Computed values

With DFT-r2SCAN, we obtain for TbB₂ (terbium diboride) (No. 191) an average volume per atom of 12.3 Å^3/atom. In the lab, it shows a volume of 12.20 Å³/atom (diffraction).